{"compound": "CsRbMnCl4", "space_group": "I4mm", "system": "spins ferromagnetic", "method": "DFT (PBEsol)", "max. atomic spin moment m_s [μ_B]": 4.467}
{"compound": "FeLi₂Te₂", "space_group": "P4̄m2", "system": "FM state", "method": "hybrid DFT (HSE06)", "max. atomic spin moment m_s [μ_B]": 3.592}
{"compound": "CdNi₂Ca₅", "space_group": "I4/mcm", "method": "DFT (PBE)", "max. atomic spin moment m_s [μ_B]": 0.000}
{"compound": "MnSrOS", "space_group": "R3m", "system": "at 4 GPa", "method": "DFT (PBE)", "max. atomic spin moment m_s [μ_B]": 4.355}
{"compound": "Cr₃PbO₄F₆", "space_group": "Fm3̄m", "method": "PBE+U", "max. atomic spin moment m_s [μ_B]": 2.490}
{"compound": "EuTiO3", "space_group": "Pm-3m", "method": "LDA (VWN)", "max. atomic spin moment m_s [μ_B]": 6.614}
{"compound": "tricobalt tetraoxide (Co₃O₄)", "space_group": "Fd3̄m", "method": "DFT (LDA)", "max. atomic spin moment m_s [μ_B]": 2.114, "experiment": "ordered moment 3.02 μB (normal spinel, for Co)"}
{"compound": "Bi₂MnSe₂Te₂", "space_group": "R3m", "system": "(0001) biaxial strain, ε = +2%", "method": "PBE+D3(BJ)", "max. atomic spin moment m_s [μ_B]": 4.231, "E(ε) − E(0) [meV atom⁻¹]": 5.095, "average of the two in-plane principal stresses (tension taken as positive) [GPa]": 1.465}